[DFT-PBE] rock-salt NbC, ε_biax = +2.25% in the (001) plane, all other strains zero: lowest optical phonon frequency at Γ (imaginary shown as negative) = 450.4 1/cm
[GLLB-SC] CdCl₂, nanosheet: calculated E_gap = 6.75 eV
[DFT (LDA)] InYAg₂Se₄ (space group #82): K_0 = 58 GPa
[DFT-PBEsol] Si4Ge3C (space group P-43m), +3% uniaxial strain along [111]: density of electronic states g(E) within roughly 0.2 eV on either side of the Fermi level = 0.078 states/eV per atom, elastic strain energy = 8.991 meV/atom, uniaxial stress (tension positive) = 5.290 GPa
[DFT (r2SCAN)] NbScPb₂O₆ (space group #25): calculated E_gap = 2.69 eV; vs experimental value: NbScPb2O6 (alloy, Pm-3m): band gap = 3.2 eV (optical absorption edge)
[DFT (r2SCAN)] SrSi2 (space group P4332): mean atomic volume = 23.3 A^3/atom; vs experimental value: volume = 23.04 Å³/atom (diffraction)
[DFT-PBE] B20 NiSi (space group P213): unit cell dimension a = 4.519 angstrom, density = 6.245 g/cm^3, average nearest-neighbor distance = 2.366 angstrom; vs experimental value: NiSi (B31 (MnP type), Pnma): density = 5.86 g/cm³
[DFT-PBEsol] Hf3Nb2N5 (space group R-3m), +0.5% uniaxial strain along [1-100]: calculated E_gap = 0.00 eV
[DFT-PBEsol] SnGeSi2O8 (space group Cmm2): CBM effective mass = 0.31 m_0
[hybrid DFT (HSE06)] ZnMnS₂ (space group #8), (001) in-plane biaxial strain of +1%: maximum spin magnetic moment on a single atom = 4.221 Bohr magnetons
[Stillinger-Weber (force field)] Cd3ZnS3Se (space group Ima2): K_0 = 65 GPa
[DFT-PBEsol] ordered Sn₀.₅Si₀.₅O₂ (space group #3), +1.5% strain along [010], no Poisson relaxation (remark: doubtful): hole eff. mass (directional harmonic avg.) = 5.046 m_0
[optB88-vdW] CrSBr (space group #59), spins antiparallel between neighbouring (010) planes: mean atomic volume = 21.8 A^3/atom
[DFT-PBEsol] Ga₂In₂PAs₂Sb (space group #25): largest As–ligand distance in the first coordination shell = 2.623 angstrom
[DFT-PBE] VTiW₂O₈ (space group #71), (001) in-plane biaxial strain of -2.4% (remark: not the ground state): mean atomic volume = 10.5 A^3/atom
[LAK] HgZn₅S₆ (space group #156): calculated E_gap = 1.90 eV
[PET-OMat-S (machine-learned potential)] β-Ga2O3 (space group C2/m), +3% biaxial strain in the (100) plane: mean atomic volume = 11.3 A^3/atom; vs experimental value: unstrained Ga2O3 (C2/m): volume = 10.44 Å³/atom (273 K, diffraction)
[DFT-PBEsol] SnCdCu₂O₄ (space group #12), (100) in-plane biaxial strain of -1.2%: mean atomic volume = 13.7 A^3/atom
[DFT (r2SCAN)] D019 Ti3Ga (space group P63/mmc): lowest optical phonon frequency at Γ (imaginary shown as negative) = 142.2 1/cm
[PET-OMAD-S (machine-learned potential)] AuPd (space group #166), +1.2% axial strain in the [11̄00] direction: elastic strain energy = 0.793 meV/atom, uniaxial stress (tension positive) = 1.332 GPa
[PBE+D3(BJ)] alpha-SnO, +1.6% axial strain in the [001] direction: unit cell dimension a = 3.834 angstrom, lattice parameter c = 4.824 angstrom, density = 6.310 g/cm^3, average nearest-neighbor distance = 2.244 angstrom, shortest Sn–X distance (X in the first shell) = 2.244 angstrom, largest Sn–ligand distance in the first coordination shell = 2.244 angstrom; vs experimental value: unstrained SnO (tetragonal, P4/nmm): density = 6.446 g/cm³ (273 K); unstrained SnO (tetragonal, PbO type, P4/nmm): a = 3.799, c = 4.841 Å (X-ray powder diffraction)
[MACE-MPA-0 (machine-learned potential)] LuNi5 (space group P6/mmm), -2.4% biaxial strain in the (11-20) plane: mean atomic volume = 12.9 A^3/atom; vs experimental value: unstrained LuNi5 (P6/mmm): volume = 13.39 Å³/atom (diffraction)
[DFT-PBE] Sr2ZrTiO6 (space group I4/m), +3% biaxial strain in the (110) plane, other dimensions held: average in-plane stress (tensile positive) = 10.00 GPa
[PET-MAD-S 1.6 (machine-learned potential)] AlMgSe₂I (space group #10): lowest optical phonon frequency at Γ (imaginary shown as negative) = 47.99 1/cm